Computed values

According to PET-OMat-S (machine-learned potential), AlIn$_3$N$_2$PAs in Cm, No. 8 has a cell volume per atom of 20.1 Å^3/atom. At the HSE06+D3(BJ) level, HfZr$_3$S$_2$Se$_4$Te$_2$ in Cm, No. 8 shows a cell volume per atom of 24.6 Å^3/atom. According to r2SCAN, CuAl3P2S2 in P-4m2 has a cell volume per atom of 19.4 Å^3/atom. At the EAM (force field) level, MgCuAl in Imma, No. 74 shows a cell volume per atom of 16.8 Å^3/atom. According to r2SCAN+D4, indium monosulfide in R3m, No. 160 has a cell volume per atom of 26.6 Å^3/atom. Experiment gives InS (Pnnm) a volume of 23.29 Å³/atom (diffraction). According to PET-OMat-S (machine-learned potential), TaAu$_2$Cu in P4/mmm, No. 123 has a cell volume per atom of 16.3 Å^3/atom. According to r2SCAN+rVV10, Rb$_6$H$_4$IBr in C2/m, No. 12 has a cell volume per atom of 32.3 Å^3/atom. At the r2SCAN+SOC level, PdCu3 in I4/mmm shows a cell volume per atom of 12.4 Å^3/atom. Measurements on PdCu3 (P4/mmm) find a volume of 12.50 Å³/atom (diffraction). According to r2SCAN, AgCaAsS$_4$ in I-4, No. 82 has a cell volume per atom of 25.4 Å^3/atom. According to r2SCAN+D3(BJ), HgGeCl$_6$ in R-3, No. 148 has a cell volume per atom of 23.1 Å^3/atom. At the r2SCAN level, Y4FeRuNi2 in I4/mmm, #139 shows a cell volume per atom of 19.1 Å^3/atom. According to PET-OMat-S (machine-learned potential), Hf$_2$Co in I4/mcm, No. 140 has a cell volume per atom of 18.0 Å^3/atom. At the MACE-MPA-0 (machine-learned potential) level, LaZnGe$_3$ in I-4m2, No. 119 (remark: doubtful: it relaxed to a cell whose proportions differ from the given one's by over 8%) shows a cell volume per atom of 21.6 Å^3/atom. At the SOGGA11 level, Rb$_2$AuCuTe$_2$ in C2/m, No. 12 shows a cell volume per atom of 48.8 Å^3/atom. At the r2SCAN level, ZnIn$_2$SnN$_4$ in I-4, No. 82 shows a cell volume per atom of 14.6 Å^3/atom. At the LDA level, RuPtZnAl in F-43m, No. 216 shows a cell volume per atom of 13.2 Å^3/atom.